Computed values

ordered Mg0.125Zn0.875O (Pm), -1.6% uniaxial strain along [010] / HSE06+D4 / calculated smallest direct gap: 2.635 eV
Be5HgTe6 (Cm) / r2SCAN meta-GGA / calculated smallest direct gap: 2.208 eV
gallium nitride (Fm-3m), on the lattice of AlN / HSEsol / calculated smallest direct gap: 6.208 eV; vs experiment: unstrained GaN (hexagonal, P63mc): band gap = 3.44 eV (298 K)
Li2NbO6Ta (R3), at 4 GPa / HSE06@PBE / calculated smallest direct gap: 5.687 eV
AlBN2 (R3m) / SCAN / calculated smallest direct gap: 4.547 eV
4H-silicon carbide, started as P63mc (form 1) / HSE06@PBE / calculated smallest direct gap: 4.399 eV; vs experiment: SiC (cubic, F-43m): smallest direct gap = 6.0 eV (300 K)
orthorhombic Ag2SO4 (Fddd) / PBE+D3 / calculated smallest direct gap: 1.442 eV
TiSiO4 (P-6m2) / HSEsol / calculated smallest direct gap: 5.816 eV
rutile tin dioxide (P42/mnm) / PW91 / calculated smallest direct gap: 0.406 eV; vs experiment: band gap = 3.5 eV (approximate)
ordered Ga0.5Al0.5As (P3m1) / HSE06@PBE / calculated smallest direct gap: 1.572 eV
ordered In0.5Ga0.5S, nanosheet, on the lattice of InGaSe2 / HSE06@PBE / calculated smallest direct gap: 2.120 eV
RuSbS (P21/c), +1.5% uniaxial strain along [010] / HSE06@PBE / calculated smallest direct gap: 1.788 eV
alpha-quartz silica (P3221), +1% biaxial strain in the (0001) plane / PBE+D3(BJ) / calculated smallest direct gap: 6.160 eV; vs experiment: unstrained SiO2 (P42/mnm): optical gap = 8.75 eV (single crystal, 290 K, optical absorption threshold)
Al3BN6Y2 (Cm) / HSE06@PBE / calculated smallest direct gap: 3.511 eV
In4Al2As5Sb (Cm), -1% biaxial strain in the (100) plane / HSE06 hybrid DFT / calculated smallest direct gap: 0.968 eV
Na2Be3S4 (P-6m2), +2.4% biaxial strain in the (0001) plane / DFT (PBEsol) / calculated smallest direct gap: 2.421 eV
sodium trisulfide (Cmc21) / r²SCANh / calculated smallest direct gap: 2.302 eV
lead(II) chloride (P63mc) / PBE0 / calculated smallest direct gap: 5.381 eV; vs experiment: PbCl2 (Pnma): band gap = 4.86 eV (probably a direct gap, at an unstated temperature, from optical spectra, on microcrystals embedded in NaCl)
Cd3ZnS4 (P-43m), at 1.5 GPa / PBEsol0 / calculated smallest direct gap: 2.926 eV
AlB5N6 (P31m) / DFT (PBE) / calculated smallest direct gap: 5.211 eV
zinc metastannate (C2/m), +2.25% shear strain between [100] and [010] / HSE06@PBE / calculated smallest direct gap: 2.363 eV; vs experiment: unstrained ZnSnO3 (R-3): band gap = 3.7 eV (powder, optical absorption)
Hf2ZrSiO8 (Amm2), on the lattice of Hf2ZrTiO8 / r²SCANh / calculated smallest direct gap: 4.723 eV
N11Na3V6 (P4bm) / r²SCAN+rVV10 / calculated smallest direct gap: 1.392 eV
CsCl-type cesium auride, +2% uniaxial strain along [110] / B3LYP / calculated smallest direct gap: 2.635 eV
Al2GaN3 (P3m1) / GW (G0W0@PBE) / calculated smallest direct gap: 4.432 eV; vs experiment: Al2GaN3 (alloy, P63mc): band gap = 4.87 eV (film, optical transmittance and reflectance)
wurtzite MgTe (P63mc) / DFT-LDA / calculated smallest direct gap: 2.268 eV; vs experiment: band gap = 3.49 eV (β, wurtzite, direct)
zinc blende Si0.5Ge0.5 (F-43m) / HSE06 hybrid DFT / calculated smallest direct gap: 2.171 eV
GeO16Si6Sn (C2) / HSE06@PBE / calculated smallest direct gap: 5.857 eV
Bi2InGaO6 (P-6m2) / HSE06 hybrid DFT / calculated smallest direct gap: 3.021 eV
Cd2MgSTe2 (Imm2), +2% biaxial strain in the (100) plane / DFT (PBE) / calculated smallest direct gap: 0.651 eV
germanium selenide, nanosheet, +2% biaxial strain in its plane / DFT (PBEsol) / calculated smallest direct gap: 1.027 eV
GeSi2O6 (C2), -4.5% biaxial strain in the (001) plane, other dimensions held / HSE06@PBE / calculated smallest direct gap: 6.956 eV